First-principles data

KNa2SbS4 (I-42m), (001) surface plane, 7.8 Å thick film by DFT-PBE (remark: doubtful: it includes the strain energy of another functional's geometry) → surface energy per unit area 0.20 J m⁻²
TaNbMo2O11 (R3m), 2D sheet, 1L by PBE+D3(BJ) (remark: doubtful) → electron affinity 6.22 eV
tetragonal tungsten silicide by rSCAN → density of electronic states g(E) within roughly 0.4 eV on either side of the Fermi level 0.106 states/eV per atom
InGaS2 (P-3m1), sheet, 1 layer by PBE+D3 → m_h* (harmonic average over directions) 3.398 m_0
Mg2Si, (111) film, about 15 Å thick, with Be for the outermost Mg by DFT (LDA) → electron affinity 4.66 eV
Fe2SbAsS2 (P-1), (010) surface, 16.1 Å film by DFT-PBEsol (remark: doubtful) → workfunction 4.65 eV
Al3Ir (P63/mmc), Cu substitutional on Al, on 1 of 36 sublattice sites by DFT (r2SCAN) → density of electronic states g(E) within roughly 0.4 eV on either side of the Fermi level 0.280 states/eV per atom
In9Al2GaTe3Se9 (P31m) by PET-OMAD-S+D3(BJ) (machine-learned potential) → cell volume per atom 27.8 Å³/atom
NaGaTe2 (I4/mcm) by HSE06@PBE → computed VBM–CBM gap 0.65 eV
Cd3HgZnTe5 (Cm) by DFT (r2SCAN) → computed VBM–CBM gap 0.94 eV
WSiC2 (R3m) by DFT-PBE → density of electronic states g(E) within roughly 0.4 eV on either side of the Fermi level 0.417 states/eV per atom
antimony(III) sulfide (Pnma), 2D sheet, 1L by DFT-PBE → electron affinity 4.39 eV
TiVWNbO8 (Pmmm) by DFT-PBEsol → ΔH_f -2.54 eV/atom
C11b molybdenum digermanide, neutral vacancy on the Ge sublattice, 27-atom simulation cell by DFT-PBE → avg. 1NN radial relaxation around the defect (+ outward, − inward) -0.026 angstrom, largest displacement of a host atom 0.323 angstrom
MgHfOs2C4 (P4mm), neutral C vacancy (site 2 of 4), 32-atom cell by DFT-PBE → avg. 1NN radial relaxation around the defect (+ outward, − inward) -0.162 angstrom, largest displacement of a host atom 0.171 angstrom
Sn3GeSe8 (P-3m1), sheet, 1 layer by optB86b-vdW → electron affinity 5.60 eV
In2CTe (R3m), Bi substitutional on Te, on 1 of 7 sublattice sites by PBE+D4 (remark: doubtful: it includes the strain energy of another functional's geometry) → substitution energy 1.21 eV
Zn2ScGa3O8 (R-3m) by DFT-PBE → cell volume per atom 11.1 Å³/atom
4H-stannic sulfide (P63mc), 2D sheet, thickness of 3 layers by HSE06@PBE → computed VBM–CBM gap 2.10 eV [expt.: bulk SnS2 (4-layer polytype, P63mc): band gap 2.22 eV (optical absorption)]
Hf4CN3 (C2/m), Zr substitutional on Hf (next to 1 C and 5 N), dopant: Zr, 12.5% by DFT (r2SCAN) → density of electronic states g(E) within roughly 0.4 eV on either side of the Fermi level 0.260 states/eV per atom
In6AlBN2P6 (Imm2) by DFT-PBE → density ρ 4.680 g cm⁻³, mean NN distance 2.179 angstrom, unit-cell parameter a 7.725 angstrom, unit-cell parameter b 7.809 angstrom, c 11.06 angstrom, average distance from Al to its 4 nearest neighbors 2.358 angstrom
Ca3ZnCu2O6 (P2/m), neutral Zn on the Cu site, 24-atom simulation cell by DFT (r2SCAN) → density of electronic states g(E) within roughly 0.4 eV on either side of the Fermi level 0.130 states/eV per atom
D022 zirconium trialuminide (I4/mmm), (100) surface plane, 7.9 Å thick film by DFT-PBE → workfunction 4.18 eV [expt.: ZrAl3 (phase not stated): work function 3.31 eV (1400 K, approximate)]
NbSnS4 (P-3m1), Te substituting for S (next to 3 Nb), 1 in 16 by PBE+D3(BJ) → density of electronic states g(E) within roughly 0.4 eV on either side of the Fermi level 0.309 states/eV per atom